DFT results

isotropic Eliashberg theory in r²SCAN predicts that Be8CoGa [R-3m, rhombohedral] has a Tc obtained from the isotropic Eliashberg equations with the r²SCAN functional of 1.2 K.
GGA-PBEsol gives Ca3Cl3Ge [Pm-3m, cubic] a ΔHf of -1.71 eV atom⁻¹.
r²SCAN+U predicts that Mg2O3V [Immm, orthorhombic] has a ΔHf of -2.74 eV atom⁻¹.
r²SCAN, from the Fermi surface predicts that Sr2TiTaO6 [Fm-3m] has a mean plasma frequency of 3.54 eV.
r²SCAN+rVV10 predicts that Ge3SbTe2(01-12) surface [P-3m1, trigonal] has a work function Φ of 4.73 eV.
r²SCAN+rVV10 gives Cu3SbSn2 [P6_3/mmc, hexagonal] an atomic volume of 18.6 Å³/atom.
r²SCAN+U gives Ag2BiNi2O12V3 [I4_1/acd, tetragonal] a calculated electronic band gap of 2.05 eV.
r2SCAN meta-GGA predicts that TlBiO2 [Pm] has an atomic volume of 20.4 Å³/atom.
r²SCAN+D4 predicts that CuLiS [R-3m, rhombohedral] has an atomic volume of 14.2 Å³/atom.
r2SCAN meta-GGA predicts that Au2HfSc(331) surface [Fm-3m, cubic] has an E_surf of 1.47 J/m².
r2SCAN meta-GGA predicts that MnNi3Sb3Ti2 [C2, monoclinic] has a calculated electronic band gap of 0.00 eV.
HSE06, with r²SCAN's spin-orbit correction gives As8Cd4Ge3Si [P-4, tetragonal] (wavelength: 850, thickness: 800, diameter: 10, bias: 2.8, gap: HSE06, bands: hse06) a calculated photodiode Eg of 0.71 eV.
isotropic Eliashberg theory in r²SCAN predicts that GeTi3 [Pm-3m, cubic] has an isotropic Eliashberg Tc of 3.0 K.
HSE06 with spin-orbit coupling where it matters, at 300 K predicts that CdZnAs2 [Pca21] (carriers: holes) has a valence-band DOS effective mass md* from HSE06 of 0.40 m_0.
HSE06 hybrid DFT gives GaMg2N4Sb [I-4, tetragonal] a calculated minimum direct band gap of 2.77 eV and a calculated Eg^SOC of 2.77 eV.
r2SCAN meta-GGA predicts that P-AuBr has a crystallographic density Dx of 7.85 g/cm³ and a cohesive energy of 2.54 eV atom⁻¹. In experiments on AuBr (phase not stated), the density is 7.9 g/cm³ and the cohesive energy is 122.3 kcal/mol (298 K).
DD-r²SCANH gives orthorhombic MgN2Si [Pna2_1, orthorhombic] a calculated electronic band gap of 6.65 eV. Experiment gives it a band gap of 5.6 eV (wurtzite-type superstructure, orthorhombic, powder, X-ray absorption and emission spectroscopy).
r²SCAN+rVV10 predicts that BeF4Mg(110) surface [Cmcm, orthorhombic] has an E_surf of 0.72 J/m².
r²SCAN+rVV10 gives BeGe4Te5 [P3m1, trigonal] a total magnetic moment per atom of 0.00 μB per atom.
r2SCAN meta-GGA gives SiTiZn3 [P4/nmm, tetragonal] a crystallographic density Dx of 6.29 g/cm³, an energy relative to competing phases of 102 meV/atom, a cohesive energy of 2.97 eV atom⁻¹ and a N(EF) of 0.35 per eV per atom.
r2SCAN meta-GGA gives Nb9O40Sc10Ta [C2, monoclinic] an electronic dielectric constant of 5.16, a frequency of the lowest-lying optic mode at the zone centre of 87 1/cm, a highest phonon frequency at Γ with the non-analytical term correction of 835 1/cm and an average frequency ω_avg of the polar lattice vibrations of 114 1/cm.
r2SCAN meta-GGA predicts that HfN2Ta [P4/mmm, tetragonal] has a transport spin polarization (negative if minority spins dominate) of 0.00 %, a minimum directional plasma frequency of 9.50 eV, a largest plasma energy ħω_p along any direction of 9.90 eV, a resistivity–MFP product of 5.4 10⁻¹⁶ Ω m², a resistivity–mean free path product along the most favorable axis of 5.4 10⁻¹⁶ Ω m² and a resistivity–mean free path product along the least favorable axis of 5.5 10⁻¹⁶ Ω m².
r²SCAN+U predicts that Fe2O5Pt [C2/c, monoclinic] has a calculated electronic band gap of 1.39 eV.
r²SCAN+U with the gap of HSE06, with independent particles predicts that O20Ta2Ti3V4W [Cmmm, orthorhombic] has an imaginary part of the film's refractive index at 193 nm of 1.22 and an index of refraction of the film at 193 nm of 2.20.